BaCaNI in Pmm2, at 4 gigapascals / PET-OMat-S (machine-learned potential) / volume per atom 30.8 Å³ per atom
TiPtSiGe in Pmc2₁, +1.5% (001) biaxial strain / DFT-r2SCAN / DOS near E_F (about ±0.2 eV) 0.498 states/eV per atom / E_strain 3.697 meV atom⁻¹ / average of the two in-plane principal stresses (tension taken as positive) 2.443 GPa
titanium orthosilicate (TiSiO₄) in P6₃mc / MACE-MPA-0 (machine-learned potential) / formation enthalpy -3.04 eV/atom
wurtzite mercury telluride, +1.5% (112̄0) biaxial strain / PBE+D3(BJ) (remark: without LO-TO splitting) / highest Γ-point phonon frequency 132 cm-1 [experiment: HgTe (zinc blende, F-43m): highest zone-centre phonon = 116 cm⁻¹ (film, 1.5 K, resonant Raman scattering)]